Computed values

triphylite (FeLiO4P) was studied in r2SCAN+U, where its theoretical smallest direct gap equals 3.46 eV.
FeVO4 in Cc was studied in r2SCANh, where its theoretical smallest direct gap equals 2.66 eV, its density equals 4.57 g/cm3 and its energy above the lowest-energy combination of other phases equals 66 meV/atom. Experiment gives FeVO4 (P-1) a density of 3.6 g/cm³. Experiment gives FeVO4 (phase I, P-1) a band gap of 2.1 eV.
Within HSE06 hybrid DFT, F4Te in No. 76 is found to have a theoretical smallest direct gap of 5.96 eV.
CuMgNi2O4 in No. 140 was studied in HSE06 hybrid DFT, where its theoretical smallest direct gap equals 2.87 eV, its density equals 6.04 g/cm3 and its energy above the lowest-energy combination of other phases equals 32 meV/atom.
Within r2SCAN+rVV10, Fe4Se5V in No. 11 is found to have a theoretical smallest direct gap of 0.15 eV.
Ge2K3NaSi2 in No. 62 was studied in r2SCAN meta-GGA, where its theoretical smallest direct gap equals 1.56 eV.
Within HSE06 hybrid DFT, CrO4W in No. 109 is found to have a theoretical smallest direct gap of 1.37 eV, a density of 7.84 g/cm3 and an energy above the lowest-energy combination of other phases of 66 meV/atom.
Within HSE06 hybrid DFT, Cs2O in No. 136 is found to have a theoretical smallest direct gap of 1.57 eV. In experiments on Cs2O (R-3m), the smallest direct gap is 2.2 eV (powder, 4.2 K, optical absorption).
Within HSE06 hybrid DFT, BeV2O6 in P43212 is found to have a theoretical smallest direct gap of 4.30 eV, a density of 2.43 g/cm3 and an energy above the lowest-energy combination of other phases of -30 meV/atom.
Ag2CF5MnO2 in No. 2 was studied in r2SCANh, where its theoretical smallest direct gap equals 3.10 eV and its density equals 4.37 g/cm3.
Ba2CrKO12Ru2SrTi in No. 11 was studied in HSE06 hybrid DFT, where its theoretical smallest direct gap equals 1.82 eV.
F2SeZr in No. 2 was studied in r2SCAN+rVV10, where its theoretical smallest direct gap equals 0.99 eV.
Within HSE06 hybrid DFT, C3F22Si8 in No. 5 is found to have a theoretical smallest direct gap of 7.76 eV.
Within r2SCAN meta-GGA, Ge2MoN4 in No. 11 is found to have a theoretical smallest direct gap of 0.51 eV.
Within r2SCAN+U, MnO9Sr2Tc3 in No. 62 is found to have a theoretical smallest direct gap of 1.26 eV.
Within r2SCAN+rVV10, GeMgS3 in No. 2 (spin polarization neglected) is found to have a theoretical smallest direct gap of 2.86 eV.
Within HSE06 hybrid DFT, Mg3O4V in No. 65 is found to have a theoretical smallest direct gap of 3.43 eV, a density of 4.12 g/cm3 and an energy above the lowest-energy combination of other phases of -7 meV/atom.
AsInN4Zn2 in No. 82 was studied in HSE06 hybrid DFT, where its theoretical smallest direct gap equals 2.17 eV.
CuRbS in No. 63 was studied in HSE06 hybrid DFT, where its theoretical smallest direct gap equals 2.68 eV.
AlFeO3 in No. 12 was studied in r2SCAN+U, where its theoretical smallest direct gap equals 2.25 eV.
Within r2SCAN+rVV10, STe2 in No. 156 is found to have a theoretical smallest direct gap of 0.94 eV.
Within r2SCAN+rVV10, In2S5Sn in No. 2 is found to have a theoretical smallest direct gap of 1.84 eV.
CsCuHfS3 in P21/m was studied in HSE06 hybrid DFT, where its theoretical smallest direct gap equals 1.52 eV and its theoretical band gap with SOC equals 1.48 eV. Experimentally, CsCuHfS3 (Cmcm) has a band gap of 1.7 eV (powder, diffuse reflectance).
Within r2SCANh, MoO4P in No. 2 is found to have a theoretical smallest direct gap of 3.27 eV, a density of 4.78 g/cm3 and an energy above the lowest-energy combination of other phases of 7 meV/atom.